* BaNb2O6 (C2/m): MACE-MPA-0 (machine-learned potential) Hill-averaged shear modulus GH 35.67 GPa, Hill-averaged Young's modulus 92.59 GPa, ν_VRH 0.298, vL (polycrystal) 5.120 km/s, transverse wave speed cT in a polycrystalline solid 2.748 km/s, θD^el 359.8 K
* Ca2ZnN2 (C2/m): PET-OMat-S (machine-learned potential) atomic volume 16.7 Å3/atom [experimental value: Ca2ZnN2 (I4/mmm): volume 16.26 Å³/atom (diffraction)]
* HgGa4Bi4Se (R3m): r2SCAN meta-GGA (remark: without LO-TO splitting) highest phonon wavenumber at q = 0 (without LO–TO splitting) 229 cm⁻¹
* Cs2AcLaSe4 (P2/m): TM harmonic mean of the directional hole effective masses 0.644 m₀
* SiGe (P-4m2), +3% [100] uniaxial strain: GFN1-xTB (tight binding) atomic volume 23.4 Å3/atom
* BiMoN3 (Pmc21), same cell size and shape as YMoN3: PET-OMat-S+D3(BJ) (machine-learned potential) frequency of the lowest Γ-point optical mode (negative values denote imaginary frequencies) 47.89 cm⁻¹
* AlSiCN (P3m1), +2.4% biaxial strain in the (0001) plane, other dimensions held: HSE06 hybrid DFT calculated bandgap 4.58 eV
* MnFeSi8 (Cmmm): PET-OMat-S (machine-learned potential) atomic volume 14.5 Å3/atom
* MgYZn4 (P6/mmm): optPBE-vdW atomic volume 18.8 Å3/atom
* Au3Sn6Bi2Sb (C2/m): r²SCAN+SOC (remark: doubtful: it includes the strain energy of another functional's geometry) mixing enthalpy with respect to R-3m AuSn2Sb and R-3m AuSn2Bi 3.694 meV atom⁻¹
* CsRbCaBrI3 (Imm2): PET-MAD-S 1.6 (machine-learned potential) Hill-averaged shear modulus GH 5.89 GPa, Hill-averaged Young's modulus 15.29 GPa, ν_VRH 0.298, vL (polycrystal) 2.376 km/s, transverse wave speed cT in a polycrystalline solid 1.275 km/s, θD^el 117.4 K
* Mg2Nb2O7 (C2/m): DFT (PBEsol) electron effective mass 1.86 m₀